Simulation summary

When TeS in C2 is calculated with AFQMC, the cohesive energy is 2.647 eV/atom.
We ran DFT-r2SCAN on ReSrBa2O6 in I4/m and found that its volume is 15.7 Å³ per atom.
When the (11-20) surface plane of SnInCu6 in P-6m2 (10.9 Å film) is calculated with DFT-HSE06 (remark: doubtful), the work function is 4.13 eV.
When the (1 1 0) surface plane of ordered FrBr0.4I0.6 in C2/m (20.3 Å film) is calculated with HSE12, the calculated band gap is 4.54 eV.
When the (1 0 0) surface plane of TlSe-type In0.5Ga0.5Se in I4/mcm (4.1 Å film) is calculated with DFT-PBEsol, the ionization potential is 5.34 eV.
We ran rev-vdW-DF2 on Mo2WSTe3Se2 in Cm and found that its energy of mixing from WMo2SSe5 and WMo2STe5 in the Cm structure is 7.316 meV/atom.
When BiSbS3 in C2/m is calculated with HSE06+D3, the volume is 26.2 Å³ per atom.
In the lab, InRh (Pm-3m) shows a volume of 16.32 Å³/atom (diffraction). We ran BEEF-vdW on CsCl-type InRh in Pm-3m and found that its volume is 17.2 Å³ per atom.
When AgCuBaO2 in C2/c is calculated with DFT-PBEsol, the onset of strong absorption (10 per μm) is 2.279 eV, the reflectance at 589 nm is 26.13 %, the refractive index at 589 nm is 3.061, the extinction coefficient at 589 nm is 0.288, the refractive index at 193 nm is 1.576 and the extinction coefficient at 193 nm is 1.294.
When neutral interstitial oxygen in AgMgSe2O6 in C2/m (30-atom cell, from the pure elements) is calculated with DFT-HSE06 (remark: doubtful: it includes the strain energy of another functional's geometry), the formation energy is -0.45 eV.
When the (110) surface of Mn3P in I-4 (12.4 Å film) is calculated with DFT-r2SCAN (remark: doubtful), the surface energy is 1.39 J/m².
When the (010) surface of BaAgVTe3 in P21/m (8.5 Å film) is calculated with MS1, the largest spin moment on one atom is 2.403 μB.
When lithium at the gallium position in GaPd3Ca2Ge4 in P-4m2 (1 in 4) is calculated with DFT-r2SCAN, the density of states within about 0.4 eV of the Fermi level is 0.388 states/eV per atom.
When lead at the indium position in Ga4In2As3Sb3 in P31m (1 in 6) is calculated with r2SCAN+rVV10 (remark: doubtful), the net spin moment of the cell is 0.500 μB and the largest spin moment on one atom is 0.055 μB.
We ran DFT (LDA) on the (101) surface of MgTi in P4/nmm (8.2 Å film) and found that its density of states within about 0.2 eV of the Fermi level is 0.992 states/eV per atom.
When neutral interstitial tin in Sn2PdZr6 in P31m (27-atom cell) is calculated with DFT-PBEsol, the density of states within about 0.4 eV of the Fermi level is 0.831 states/eV per atom.
We ran DFT-r2SCAN on the (0 1 0) surface plane of sodium cyanamide in C2/m (19.8 Å film) and found that its ionization potential is 4.58 eV.
When a thin (110)-oriented layer of GaFeMn2 (about 8 Å thick, with Al for the outermost Ga) is calculated with DFT-PBEsol (remark: doubtful), the mean distance to the nearest neighbour is 2.383 Å, the height between the outermost atoms is 6.345 Å and the distance from a replaced site to the nearest atom of the rest of the film is 2.456 Å.
We ran HSE06+D3(BJ) on a two-dimensional (2D) nanosheet of GaAuBrI3 in P1 (2 layers) (remark: doubtful) and found that its ionization potential is 7.03 eV.
We ran DFT-HSE06 on InRuSc in I4mm and found that its calculated smallest direct gap is 1.155 eV.
When gallium at the mercury position in HgMg2S3 in Fdd2 (1 in 4) is calculated with MACE-MPA-0 (machine-learned potential), the substitution energy is -0.69 eV.
When PtZrSnSTe4Se in Cm is calculated with DFT-r2SCAN, the formation energy is -0.61 eV per atom.
When neutral interstitial rhodium in Al6RhBa in P4/mmm (32-atom cell) is calculated with DFT (LDA), the density of states within about 0.4 eV of the Fermi level is 0.402 states/eV per atom.
We ran DFT-r2SCAN on ordered LaZn3Si0.5Ge0.5 in Amm2 and found that its volume is 19.0 Å³ per atom.
We ran DFT-HSE06 on the (010) surface of Sc2InGa2N5 in C2/m (9.0 Å film) and found that its ionization potential is 4.72 eV.
We ran DFT-PBEsol on the (1 1 0) surface plane of ZnMoZrHf in P4mm (4.8 Å film) and found that its surface energy is 1.96 J/m².
When silicon at the gallium position (site 1 of 2) in Al2Ga4P3As3 in P-4m2 (1 in 16) is calculated with DFT-r2SCAN, the lattice constant a is 3.947 Å, the lattice constant c is 16.54 Å, the mean distance from the doped site to its 4 nearest neighbours is 2.338 Å and the change in volume per atom is -0.309 %.
We ran DFT (LDA) on BiBaLi in P63/mmc and found that its calculated widest gap near the Fermi level is 0.569 eV and its calculated gap between filled and empty levels is 0.569 eV.
When a thin (110)-oriented layer of ordered Sr0.5Ca0.5Ag (about 11 Å thick, with Y for the outermost Ca) is calculated with DFT-HSE06, the work function is 2.71 eV.
We ran v2-sregTM on a neutral Mo-on-Ta antisite in Ta2MoRh9 in P4/mmm (48-atom cell) and found that its density of states within about 0.4 eV of the Fermi level is 0.663 states/eV per atom.
We ran rVV10 on a two-dimensional (2D) nanosheet of SnTeS4 in Pmn21 (4 layers) (remark: doubtful) and found that its ionization potential is 6.14 eV.
When the (1 1 0) surface plane of Pd2B in Pnnm (13.8 Å film) is calculated with PET-OMat-S (machine-learned potential), the surface energy is 1.22 J/m².